Simulation summary

Mg6Nb2Cd in P4/nmm, no spin
functional: r²SCAN+rVV10
E_f: 0.04 eV per atom

ThCr2Si2-type BaPd₂As₂
functional: r2SCAN
E_f: -0.83 eV per atom

trigonal Mg₂BeTeSe₂ in P3m1
functional: r²SCAN+rVV10
E_f: -1.10 eV per atom

monoclinic molybdenum boride (MoB) in P2₁/m
functional: r2SCAN
E_f: -0.50 eV per atom
lab value: MoB (phase not stated): formation enthalpy = -21 kcal/mol (298 K)

rhombohedral Tl₁₁Nb₃O₁₂(TeO₃) in R3
functional: HSE06
E_f: -1.40 eV per atom

Ba5P4 in Cmce
functional: r²SCAN+rVV10
E_f: -1.29 eV per atom

tetragonal Fe₅B₂Bi in I4/mcm
functional: r2SCAN
E_f: 0.09 eV per atom

tetragonal intermetallic NiZnAl₄ in P4/mmm
functional: r2SCAN
E_f: -0.19 eV per atom

orthorhombic strontium tin oxide (Sr₂SnO₄) in Pbam
functional: r2SCAN
E_f: -2.61 eV per atom

orthorhombic lanthanum hafnium titanium oxide (La₂HfTiO₇) in Ima2
functional: r2SCAN
E_f: -3.71 eV per atom

orthorhombic Ta₂Mo₄C₃N₃ in Amm2
functional: r2SCAN
E_f: -0.64 eV per atom

CsHgSb in I4/mmm
functional: r2SCAN
E_f: -0.38 eV per atom

famatinite In₀.₂₅Ga₀.₇₅As
functional: r2SCAN
E_f: -0.42 eV per atom

orthorhombic CsPtBS₃ in Cmcm
functional: HSEsol
E_f: -0.65 eV per atom

triclinic Be₆Ge₂SiO₁₂ in P-1
functional: r2SCAN
E_f: -2.65 eV per atom

Sr2AlSiO6 in Fm-3m
functional: r2SCAN
E_f: -2.98 eV per atom

monoclinic ordered Cs₀.₅Na₀.₅FeSiO₄ in P2₁
functional: r²SCAN+U+rVV10
E_f: -2.39 eV per atom

cubic Ca₂AlGeO₆ in Fm-3m
functional: r²SCAN+rVV10
E_f: -2.74 eV per atom

orthorhombic CrVO₄
functional: r2SCAN
E_f: -2.50 eV per atom

orthorhombic calcium niobium oxide (CaNb₂O₆) in Pbcn
functional: r2SCAN
E_f: -3.13 eV per atom
lab value: formation enthalpy = -2664 kJ/mol (powder, 298.15 K)

orthorhombic magnesium scandium gallium sulfide (MgScGaS₄) in Pnma, spin-paired calculation
functional: r2SCAN
E_f: -1.57 eV per atom

orthorhombic scandium telluride (ScTe₂) in Immm
functional: r2SCAN
E_f: -1.12 eV per atom

KNaAuSb in Pmmn
functional: r²SCAN+rVV10
E_f: -0.52 eV per atom

trigonal hafnium tin sulfide (HfSn₂S₆) in P-31m
functional: HSE06+D3
E_f: -0.87 eV per atom